First-principles data

Formula	Space group	Case	Theory	Result	experimental value
O11 Pb9 Ti1	P4	-	LDA	hole mass (harmonic mean over directions) 1.585 m_e	-
Cs2LiScCl6	R-3m	-	HSE	theoretical smallest direct gap 5.510 eV	-
C3 Si3 Sn2	P3m1	-	GGA-PBEsol	formation energy 0.45 eV per atom	-
Lu2 O3	R-3c	-	MACE-MPA-0 (machine-learned potential)	volume 13.6 Å³ per atom	Lu2 O3 (I213): volume = 14.02 Å³/atom (diffraction)
forsterite (Mg2SiO4)	Pnma	uniaxially strained by -1.6% along [100]	GGA-PBEsol	volume 10.3 Å³ per atom	unstrained Mg2SiO4 (Pnma): volume = 10.34 Å³/atom (diffraction)
Au1 Cu1 Sn2	P-3m1	biaxial ε_∥ = +1%, (0001) plane	GGA-PBEsol	theoretical band gap 0.00 eV	-
Al1 P1 Sr1	P4/nmm	-	r²SCAN	volume 27.2 Å³ per atom	-
Mn1 O2 Zn1	Pmc2_1	biaxial ε_∥ = -1%, (001) plane	GGA-PBE	largest spin moment on one atom 4.369 μB; energy relative to the unstrained cell 1.292 meV/atom; mean in-plane stress, positive in tension -1.566 GPa	-
C4 Si3 V1	P3m1	at the lattice parameters of TaSi3C4	GFN1-xTB (tight binding)	density of states within about 0.4 eV of the Fermi level 0.632 states/eV per atom	-
TiGeO4	P21/c	-	GGA-PBEsol	lattice constant a 5.384 Å; lattice constant b 4.494 Å; lattice constant c 5.356 Å; density 5.153 g/cm³; mean distance to the nearest neighbour 1.901 Å; β of the conventional cell 113.4 °	-
Cd1 Sb1	Pbca	biaxial ε_∥ = +1%, (001) plane	GGA-PBE	longest distance from Sb to its first shell of neighbours 3.208 Å; strain normal to the (001) plane -0.807 %	-
RuIr3O8	R-3	+3% biaxial strain in the (11-20) plane	GGA-PBE	energy relative to the unstrained cell 27.24 meV/atom; mean in-plane stress, positive in tension 14.33 GPa	-